Calculated properties

[SevenNet-l3i5 (machine-learned potential)] cubic Laves phase TaCo2: average volume per atom = 12.7 Å3/atom [experiment: volume 12.59 Å³/atom (diffraction)]